Computed values

r²SCAN run on trigonal Ga6N3PAs2 [No. 156] finished: ρ = 5.435 g/cm^3, ⟨dNN⟩ = 2.099 Å, length of lattice vector a = 3.568 Å, lattice constant c = 35.53 Å
r²SCAN run on tetragonal BeCdSeTe [No. 115] finished: ρ = 5.354 g/cm^3, ⟨dNN⟩ = 2.461 Å, length of lattice vector a = 4.103 Å, lattice constant c = 12.09 Å, average nearest-neighbor distance at the 4-coordinate Be site = 2.401 Å
HSE run on orthorhombic BaAg2SiS3Se [No. 35] finished: ρ = 4.793 g/cm^3, ⟨dNN⟩ = 2.412 Å, length of lattice vector a = 9.619 Å, cell length b = 9.746 Å, lattice constant c = 8.224 Å
r²SCAN run on rhombohedral Ga2Al2B3Sb7 [No. 160] finished: ρ = 5.251 g/cm^3, ⟨dNN⟩ = 2.442 Å, length of lattice vector a = 4.078 Å, lattice constant c = 71.00 Å, average distance from the Sb site to its first coordination shell = 2.507 Å
r²SCAN run on AlSc4N5 [R-3m] finished: ρ = 4.247 g/cm^3, ⟨dNN⟩ = 2.202 Å, length of lattice vector a = 3.132 Å, lattice constant c = 38.23 Å, average nearest-neighbor distance at the 6-coordinate Al site = 2.128 Å
r²SCAN run on cubic Pt2Li [No. 227] finished: ρ = 13.12 g/cm^3, ⟨dNN⟩ = 2.759 Å, length of lattice vector a = 7.380 Å, average nearest-neighbor distance at the 16-coordinate Li site = 3.094 Å; vs measured: a = 7.6 Å (diffraction)
r²SCAN run on rhombohedral La2NiAlO6 [No. 148], spins alternating (10-11) planes finished: ρ = 6.831 g/cm^3, ⟨dNN⟩ = 1.993 Å
GGA-PBEsol run on tetragonal Tb2O2Se [No. 139] finished: ρ = 8.287 g/cm^3, ⟨dNN⟩ = 2.425 Å, length of lattice vector a = 3.791 Å, lattice constant c = 11.96 Å, average nearest-neighbor distance at the 22-coordinate Se site = 3.535 Å
r²SCAN run on monoclinic Hf4ZrVN4 [No. 8] finished: ρ = 11.34 g/cm^3, ⟨dNN⟩ = 2.141 Å, length of lattice vector a = 10.06 Å, cell length b = 4.569 Å, lattice constant c = 6.277 Å, β (conventional cell) = 112.1 °
r²SCAN+D3(BJ) run on C12H8Br2AuN4 [P-1] finished: ρ = 2.777 g/cm^3, ⟨dNN⟩ = 1.287 Å, length of lattice vector a = 7.188 Å, cell length b = 7.301 Å, lattice constant c = 7.961 Å, average nearest-neighbor distance at the 2-coordinate Au site = 2.097 Å
r²SCAN run on monoclinic Rb2ScSbSe4 [No. 10] finished: ρ = 4.621 g/cm^3, ⟨dNN⟩ = 2.945 Å, length of lattice vector a = 7.222 Å, cell length b = 4.120 Å, lattice constant c = 8.231 Å, β (conventional cell) = 106.5 °
GGA-PBEsol run on monoclinic ordered AgAlSe0.5S1.5 [No. 12] finished: ρ = 3.218 g/cm^3, ⟨dNN⟩ = 2.302 Å, length of lattice vector a = 12.03 Å, cell length b = 5.971 Å, lattice constant c = 13.98 Å, β (conventional cell) = 113.9 °